VFeB (space group P-62m) was studied in DFT-r2SCAN, where its magnetic moment per atom equals 0.00 μB per atom.
Within DFT-r2SCAN, a neutral oxygen vacancy ($\mathrm{V_{O}}$) in Zr$_{7}$O$_{11}$N$_{2}$ (space group P1) (O-rich chemical potentials) is found to have a defect formation energy of 5.63 eV.
ZnBe$_{2}$S$_{3}$ (space group Cmc2$_{1}$) was studied in DD-r2SCANH with spin-orbit coupling, where its theoretical VBM–CBM gap equals 5.33 eV.
Within DFT-r2SCAN, BaMn$_{2}$O$_{4}$ (space group Pbcm) is found to have an E$_{form}$ of -2.37 eV per atom.
Within DFT-r2SCAN, rock-salt MnTe (space group Fm-3m) is found to have a V/N of 24.7 A^3/atom. Experiment gives it a volume of 26.73 Å³/atom (diffraction).
The (111) surface of Zr3Al (space group Pm-3m) (slab: large) was studied in BEEF-vdW, on RPBE's structures, where its energy of adsorption E$_{ad}$ of hydrogen at the BEEF-vdW level equals -1.08 eV.
Cu5Au4Al (space group P-1) was studied in DFT-r2SCAN, where its V/N equals 14.2 A^3/atom.
La$_{5}$PTe$_{4}$ (space group I4/mmm) was studied in DFT-r2SCAN, where its crystal density equals 6.22 g/cc, its decomposition energy (negative if stable) equals 37 meV/atom, its E$_{coh}$ equals 5.05 eV per atom and its electronic density of states at the Fermi level N(E$_{F}$) equals 0.55 per eV per atom.
Within DFT-r2SCAN, DyCu₃S₃ (space group R3̄) is found to have an E$_{form}$ of -1.02 eV per atom.
Within HSE06 with spin-orbit coupling, Ag2HgSiSe3S (space group P1) is found to have an offset of the lowest direct bandgap above the fundamental bandgap (HSE06 hybrid functional with spin–orbit interaction) of 0.10 eV and a SOC-induced band gap narrowing (HSE06) of 0.02 eV.
Ti$_{3}$Co$_{4}$Ga (space group R-3m) was studied in DFT-PBEsol, where its bulk modulus equals 188 GPa.
Within DFT-r2SCAN, L10 MnPd (space group P4/mmm) is found to have an E$_{form}$ of -0.55 eV per atom.